First-principles data

At the r²SCAN level, EuMnOSe (Cmc21, #36) shows a shear modulus of elasticity of 28.1 GPa, a Young's modulus E of 73.1 GPa, a Poisson ratio of 0.30, a calculated density of 5.99 g/cm3, a bulk modulus (K) of 61.4 GPa and a universal anisotropy index A^U of 0.92.
According to r²SCAN, Zr5C4N (R-3m) has a shear modulus of elasticity of 179 GPa, a Young's modulus E of 428 GPa, a Poisson ratio of 0.20, a calculated density of 6.67 g/cm3, a bulk modulus (K) of 235 GPa and a universal anisotropy index A^U of 0.00.
As measured, Yb2O2S (P-3m1) has a density of 8.69 g/cm³ (X-ray). At the r²SCAN level, Yb2O2S (P-3m1, #164) shows a shear modulus of elasticity of 71.8 GPa, a Young's modulus E of 181 GPa, a Poisson ratio of 0.26, a calculated density of 8.75 g/cm3, a bulk modulus (K) of 127 GPa and a universal anisotropy index A^U of 0.10.
At the r²SCAN level, Pd12Sn3Sb (P4/mmm, #123) shows a shear modulus of elasticity of 59.7 GPa, a Young's modulus E of 160 GPa, a Poisson ratio of 0.34, a calculated density of 11.3 g/cm3, a bulk modulus (K) of 166 GPa and a universal anisotropy index A^U of 0.16.
At the r²SCAN+rVV10 level, Cd3PI2Br (Pm) shows a shear modulus of elasticity of 7.6 GPa, a Young's modulus E of 20.2 GPa, a Poisson ratio of 0.34, a calculated density of 4.89 g/cm3, a bulk modulus (K) of 18.7 GPa and a universal anisotropy index A^U of 2.4.
According to r²SCAN+rVV10, RuBi4Br2 (C2/m, #12) has a shear modulus of elasticity of 7.1 GPa, a Young's modulus E of 19.1 GPa, a Poisson ratio of 0.34, a calculated density of 8.28 g/cm3, a bulk modulus (K) of 18.2 GPa and a universal anisotropy index A^U of 19.
At the r²SCAN level, NiCuBi (P4/nmm, #129) shows a shear modulus of elasticity of 34.6 GPa, a Young's modulus E of 92.4 GPa, a Poisson ratio of 0.33, a calculated density of 11 g/cm3, a bulk modulus (K) of 92.8 GPa and a universal anisotropy index A^U of 0.31.
When Co(IO3)2 (P21) is measured, the bulk modulus is 29.8 GPa (powder, high-pressure X-ray diffraction). When Co(IO3)2 (phase not stated) is measured, the density is 5.09 g/cm³ (298 K). According to r²SCAN, Co(IO3)2 (P21) has a shear modulus of elasticity of 21.5 GPa, a Young's modulus E of 54.1 GPa, a Poisson ratio of 0.26, a calculated density of 5.12 g/cm3, a bulk modulus (K) of 27.9 GPa and a universal anisotropy index A^U of 2.6.